Calculated properties

compound	space group	system	method	remark	result	experiment
Pb4SnSe2Te3	Imm2	+3% biaxial strain in the (010) plane	WC	-	computed min. direct gap 0.539 eV	-
C10H10Br2N2	#2	-	HSE06+D3(BJ)	-	computed min. direct gap 2.267 eV; harmonic mean of the directional hole effective masses 3.783 m₀	-
ordered In0.5Al0.5Se	#8	-	sX-LDA	-	computed min. direct gap 1.333 eV	-
BeZnSeTe	Pmm2	-1% biaxial strain in the (010) plane	GW (G0W0 from HSE06)	-	computed min. direct gap 2.672 eV	-
N-Nb2O5	#12	-2.4% (001) biaxial strain	r2SCAN	doubtful: the cell isn't fully relaxed	computed min. direct gap 2.735 eV	unstrained Nb2O5 (orthorhombic T-phase, Pbam): band gap 3.42 eV (powder, UV-vis spectroscopy)
CdGa2Te4	#111	at the lattice parameters of MgGa2Te4	LDA	-	computed min. direct gap 0.555 eV	-
PbSb2O6	#162	pressure: 2.5 GPa	HSE06@PBE	-	computed min. direct gap 3.591 eV	-
C4H12Si	#62	pressure: 2 GPa	DD-PBE0	-	computed min. direct gap 9.643 eV	-
ZnB4O7	Cmcm	-	LDA	-	computed min. direct gap 5.712 eV	-
TiClI3	#186	-	HSE06+D3	-	computed min. direct gap 2.940 eV	-
AlNbO4	P21212	+1% biaxial strain in the (100) plane	vdW-DF-cx	-	computed min. direct gap 2.446 eV	-
La4Ta2O11	P-1	-	HSE12s	-	computed min. direct gap 4.989 eV	-
ordered ZnSe0.25Te0.5S0.25	#8	uniaxial [001] strain of +1.6%	PBEsol	-	computed min. direct gap 0.788 eV	-
Sr2CaBi2	#36	-	PBEsol	-	computed min. direct gap 0.308 eV	-
CuNbS3	#148	-	evGW0@r²SCAN	-	computed min. direct gap 0.606 eV; optical transition energy (median) 1.534 eV	-
RbKNaSb	#164	-	DSH+SOC	-	computed min. direct gap 1.142 eV	-
PtZrSe3Te	Pm	+0.75% uniaxial strain along [001]	HSE06	doubtful	computed min. direct gap 0.351 eV	-
Sr2SeI2	#166	-	HSE06+D3	-	computed min. direct gap 4.402 eV; GH 7.91 GPa; isotropic Young's modulus in the Voigt–Reuss–Hill (VRH) scheme 19.99 GPa; single-crystal elastic constant C11 39.38 GPa; single-crystal elastic constant C12 9.94 GPa; single-crystal elastic constant C13 6.41 GPa	-
C7H9NO2Se	#1	uniaxial [001] strain of +1.2%	HSE06+D3	-	computed min. direct gap 5.224 eV; strain energy per atom 0.113 meV/atom; uniaxial tensile stress (negative in compression) 0.353 GPa	-
ordered Cd0.6Zn0.4S0.2Te0.8	#8	-	r2SCAN	-	computed min. direct gap 1.198 eV	-
GeSi7	R-3m	-	WC	-	computed min. direct gap 0.987 eV	-
CTe2	Pbcn	at 1 GPa	HSE06+D3(BJ)	-	computed min. direct gap 0.765 eV; harmonic mean of the directional hole effective masses 0.203 m₀	-
In6GaN7	R3	+2.4% uniaxial strain along [1-100]	mBJ	-	computed min. direct gap 0.726 eV	-
PbFBr	-	sheet	GW (G0W0 from r²SCAN)	-	computed min. direct gap 5.627 eV	-